First-principles data

[r2SCAN+D3(BJ)] BiSeI (Pnma), Te substituting for I, 1 in 8: unit-cell parameter a = 8.822 Å, b = 4.242 Å, unit-cell parameter c = 10.59 Å, mean dopant-site bond length (CN = 2) = 3.124 Å, lattice volume change on a per-atom basis = -0.589 %
[PBEsol] ordered Sc0.25Ga0.5Al0.25N (P-42m), Ge incorporated on the Al sublattice (Ge_Al), 1 out of 4: unit-cell parameter a = 4.604 Å, unit-cell parameter c = 4.515 Å, mean dopant-site bond length (CN = 4) = 1.901 Å, lattice volume change on a per-atom basis = 1.069 %
[PBE] zinc-blende CdS (F-43m): unit-cell parameter a = 5.933 Å, mass per unit volume = 4.596 g cm⁻³, nearest-neighbor distance averaged over all atoms = 2.569 Å, average nearest-neighbor distance around Cd (CN = 4) = 2.569 Å; vs experiment: a = 5.832 Å (X-ray diffraction), density 4.82 g/cm³ (cubic)
[r2SCAN] Li8BC7 (Fmm2), close pair: unit-cell parameter a = 10.95 Å, b = 14.29 Å, unit-cell parameter c = 9.757 Å, shortest B–B distance = 1.531 Å
[PBEsol] ordered Hg0.5Zn0.5S0.5Te0.5 (P3m1), Al incorporated on the Hg sublattice (Al_Hg) (next to 4 S), 1 out of 8: unit-cell parameter a = 4.230 Å, unit-cell parameter c = 13.66 Å, mean dopant-site bond length (CN = 4) = 2.319 Å, lattice volume change on a per-atom basis = -0.753 %
[PBE] Al4C3 (C2/m), Zn incorporated on the Al sublattice (Zn_Al) (site 1 of 2), +1.2% (11-20) epitaxial strain, dopant fraction 1/16: unit-cell parameter a = 5.879 Å, b = 3.344 Å, unit-cell parameter c = 8.698 Å, mean dopant-site bond length (CN = 4) = 2.104 Å, lattice volume change on a per-atom basis = 0.027 %
[PBE] SrPt2 (Fd-3m), La substituting for Sr, 1 in 8: unit-cell parameter a = 7.878 Å, mean dopant-site bond length (CN = 16) = 3.291 Å, lattice volume change on a per-atom basis = -0.043 %
[PBEsol] ordered Ga0.6Al0.4As0.8Sb0.2 (Cm): unit-cell parameter a = 7.080 Å, b = 4.091 Å, unit-cell parameter c = 16.89 Å
[PBE] ScZnInO4 (Imma), Mn substituting for Sc, 1 in 4: unit-cell parameter a = 6.212 Å, b = 6.304 Å, unit-cell parameter c = 9.019 Å, mean dopant-site bond length (CN = 6) = 2.082 Å, lattice volume change on a per-atom basis = -1.129 %
[PBEsol] KNaSe (F-43m): unit-cell parameter a = 7.242 Å, mass per unit volume = 2.466 g cm⁻³, nearest-neighbor distance averaged over all atoms = 3.136 Å, shortest interatomic distance d_min = 3.136 Å
[PBE+D3(BJ)] CdZnP2S6 (C2): unit-cell parameter a = 6.057 Å, b = 10.49 Å, unit-cell parameter c = 6.724 Å, mass per unit volume = 3.514 g cm⁻³, nearest-neighbor distance averaged over all atoms = 2.159 Å, conventional unit-cell parameter β = 107.2 deg
[PBEsol] wurtzite AlSb: unit-cell parameter a = 4.349 Å, unit-cell parameter c = 7.161 Å, mass per unit volume = 4.212 g cm⁻³, nearest-neighbor distance averaged over all atoms = 2.668 Å, shortest interatomic distance d_min = 2.668 Å; vs experiment: AlSb (cubic, F-43m): density 4.26 g/cm³ (298 K)
[PBE] Cu2O (Pn-3m), Mn substituting for Cu, 1 in 32: unit-cell parameter a = 4.309 Å, mean dopant-site bond length (CN = 2) = 1.901 Å, lattice volume change on a per-atom basis = 0.622 %
[PBE] Ti3W3Al2C4 (P-3m1), Hf incorporated on the W sublattice (Hf_W) (3-fold site), 11.1% Hf substitution: unit-cell parameter a = 3.074 Å, unit-cell parameter c = 18.65 Å, mean dopant-site bond length (CN = 3) = 2.213 Å, lattice volume change on a per-atom basis = 0.872 %
[PBE+D3(BJ)] 3R-WS2 (R3m): unit-cell parameter a = 3.157 Å, unit-cell parameter c = 18.12 Å; vs experiment: a = 3.162, c = 18.35 Å (3R)
[PBE] SnSi7 (R3), Sb substituting for Sn, 1 in 4: unit-cell parameter a = 9.727 Å, unit-cell parameter c = 5.831 Å, mean dopant-site bond length (CN = 4) = 2.644 Å, lattice volume change on a per-atom basis = -0.002 %